| Crystal | Symmetry | Functional | Remark | Magnetic moment [μB per atom] | experiment |
|---|---|---|---|---|---|
| PtIn2 | Fm-3m | DFT (r2SCAN) | - | 0.00 | - |
| AlSr2O4 | I4/mmm | DFT (r2SCAN) | - | 0.14 | - |
| LiI | P63mc | r2SCAN+rVV10 | - | 0.00 | - |
| Bi2TlF7 | P2_1/c | DFT (r2SCAN) | - | 0.00 | - |
| Al2Mn3B2 | Cmmm | DFT (r2SCAN) | - | 0.00 | - |
| Mg2BaSb2 | P-3m1 | DFT (r2SCAN) | - | 0.00 | - |
| Tm4Si2O7S3 | I4_1/amd | hybrid DFT (HSE06) | 4f moments left out | 0.00 | - |
| Bi3SbS6 | P2_1/m | hybrid DFT (HSE06) | - | 0.00 | - |
| Ac2PbI2 | R-3m | r2SCAN+rVV10 | - | 0.00 | - |
| AlMg2SbN4 | Pmn2_1 | DFT (r2SCAN) | - | 0.00 | - |
| MnYCsSe3 | Cmcm | DFT (r2SCAN) | - | 0.00 | - |
| tetragonal PdO | - | r2SCAN+rVV10 | - | 0.00 | - |
| fluorite-type PtSn2 | Fm-3m | r2SCAN+rVV10 | - | 0.00 | - |
| B20 RuGe | P213 | hybrid DFT (HSE06) | - | 0.00 | - |
| In3Se | R-3m | r2SCAN+rVV10 | - | 0.00 | - |
| SnAuNi | Pnma | DFT (r2SCAN) | - | 0.00 | - |
| CuCsO2 | Cmcm | DFT (r2SCAN) | - | 0.00 | - |
| Ti5Ga2N3 | R-3m | DFT (r2SCAN) | - | 0.00 | - |
| kröhnkite-type Na2Cd(SO4)2·2H2O | - | r2SCAN+rVV10 | - | 0.00 | - |
| Fe2Lu | P6_3/mmc | DFT (r2SCAN) | - | 1.28 | Fe2Lu (Fd-3m): net moment 0.967 μB/atom |
| Cr2Th3N6 | I4/mmm | DFT (r2SCAN) | - | 0.00 | - |
| D03 AlFe3 | - | OFR2 | - | 1.52 | saturation moment per atom 1.3 μB |
| Ni2B | I4/mcm | DFT (r2SCAN) | - | 0.00 | - |
| arsenopyrite-type RuSbS | - | r2SCAN+rVV10 | - | 0.00 | - |